Calculated properties

AgYSeS (P3m1, trigonal) by SevenNet-0 (machine-learned potential) (remark: without LO-TO splitting) → ω_max(Γ) 295 cm⁻¹
BaAs (C2/m, monoclinic) by PET-OMAD-S (machine-learned potential) (remark: without LO-TO splitting) → ω_max(Γ) 225 cm⁻¹
SrPAs (Cmcm, orthorhombic) by PBEsol (remark: without LO-TO splitting) → ω_max(Γ) 237 cm⁻¹
Cs2MoF5 (P4/mmm), +1.5% biaxial strain in the (001) plane, other dimensions held by PET-OMat-S (machine-learned potential) (remark: not the ground state; without LO-TO splitting) → ω_max(Γ) 498 cm⁻¹
Pb₃SnS₃Se (R3m, rhombohedral) by LDA (remark: without LO-TO splitting) → ω_max(Γ) 231 cm⁻¹
gupeiite (Fe₃Si), -2.4% [110] uniaxial strain by HSE06 (remark: without LO-TO splitting) → ω_max(Γ) 336 cm⁻¹
Ta₂CO (P4/mmm, tetragonal) by MACE-MPA-0 (machine-learned potential) (remark: without LO-TO splitting) → ω_max(Γ) 449 cm⁻¹
LaSe₂ (Immm, orthorhombic), (010) biaxial strain, ε = +2.25% by PBEsol (remark: without LO-TO splitting) → ω_max(Γ) 276 cm⁻¹
Cs3RbLi2P2 (Pm), -1.5% uniaxial strain along [100] by r²SCAN (remark: without LO-TO splitting) → ω_max(Γ) 510 cm⁻¹
cubic double perovskite TaAlSr₂O₆ by PBEsol (remark: without LO-TO splitting) → ω_max(Γ) 858 cm⁻¹
TaBa₂RbO₅ (Immm, orthorhombic), +1.6% biaxial strain parallel to (010), zero out-of-plane strain by r2SCAN+D3(BJ) (remark: without LO-TO splitting) → ω_max(Γ) 670 cm⁻¹
rock-salt ScS (Fm-3m) by SOGGA (remark: without LO-TO splitting) → ω_max(Γ) 334 cm⁻¹
Cr₃MnW₂ (Amm2, orthorhombic) by r²SCAN (remark: without LO-TO splitting) → ω_max(Γ) 321 cm⁻¹
ZrSi₂C₃ (Imm2, orthorhombic) by PBE0-1/3 (remark: without LO-TO splitting) → ω_max(Γ) 826 cm⁻¹
ordered TlOCl₀.₅I₀.₅ (Pmm2, orthorhombic), (001) biaxial strain, ε = +3.6% by rVV10 (remark: without LO-TO splitting) → ω_max(Γ) 450 cm⁻¹
In₃AgSb₂Te₂ (P4̄m2, tetragonal), (001) biaxial strain, ε = +3% by r²SCAN (remark: without LO-TO splitting) → ω_max(Γ) 171 cm⁻¹
rutile GeO₂ (P4₂/mnm, tetragonal), +3% shear deformation between [001] and [100] by rigid-ion Morse (force field) (remark: without LO-TO splitting) → ω_max(Γ) 976 cm⁻¹; vs measured: unstrained GeO2 (rutile-type, P42/mnm): highest zone-centre phonon = 873 cm⁻¹ (300 K, micro-Raman spectroscopy)
RuSc₂PbO₆ (R3, rhombohedral), +2% biaxial strain parallel to (0001), zero out-of-plane strain by r²SCAN (remark: without LO-TO splitting) → ω_max(Γ) 603 cm⁻¹
CsLi₂I₃ (P4̄m2, tetragonal), under 4 GPa pressure by AM05 (remark: without LO-TO splitting) → ω_max(Γ) 391 cm⁻¹
ordered InP₀.₅As₀.₂₅Sb₀.₂₅ (P3m1, trigonal), under 1 GPa pressure by r²SCAN (remark: without LO-TO splitting) → ω_max(Γ) 325 cm⁻¹
Au₄ScHfMg₂Sr₂ (C222, orthorhombic), cell parameters taken from Sr₂Mg₂HfScPt₄ by r²SCAN (remark: without LO-TO splitting) → ω_max(Γ) 306 cm⁻¹
CsCl-type KH, +2.4% biaxial strain parallel to (001), zero out-of-plane strain by HSE06 (remark: without LO-TO splitting) → ω_max(Γ) 356 cm⁻¹
Ti₃HfCN₃ (Pm3̄m, cubic) by PBEsol (remark: without LO-TO splitting) → ω_max(Γ) 619 cm⁻¹
ordered Ba₀.₅Ca₀.₅ZnIn (P3̄m1, trigonal) by PBEsol (remark: without LO-TO splitting) → ω_max(Γ) 195 cm⁻¹
PbHg3ZnS5 (R3m), on the lattice of CdHg3ZnS5 by MACE-MPA-0 (machine-learned potential) (remark: without LO-TO splitting) → ω_max(Γ) 319 cm⁻¹
ordered In₀.₅Ga₀.₂₅Al₀.₂₅P₀.₇₅Sb₀.₂₅ (Cm, monoclinic) by MACE-MPA-0 (machine-learned potential) (remark: without LO-TO splitting) → ω_max(Γ) 372 cm⁻¹
AlBNAs (Pmm2, orthorhombic), cell parameters taken from AlBNP by HSE06 (remark: without LO-TO splitting) → ω_max(Γ) 851 cm⁻¹
ScZrZn4Ga2 (P-6m2) by PBEsol (remark: without LO-TO splitting) → ω_max(Γ) 229 cm⁻¹
GaPb₂La₃ (P3̄m1, trigonal) by HSE06 (remark: without LO-TO splitting) → ω_max(Γ) 112 cm⁻¹
Ta₂Ge (I4/mmm, tetragonal), cell parameters taken from Ta₂Sn by PET-MAD-S 1.6 (machine-learned potential) (remark: without LO-TO splitting) → ω_max(Γ) 152 cm⁻¹
LaPdGe2Si (I4mm), -1% biaxial strain in the (100) plane by HSE06 (remark: without LO-TO splitting) → ω_max(Γ) 345 cm⁻¹
ordered In₀.₂₅Al₀.₇₅As (I4̄2m, tetragonal) by r²SCAN (remark: without LO-TO splitting) → ω_max(Γ) 374 cm⁻¹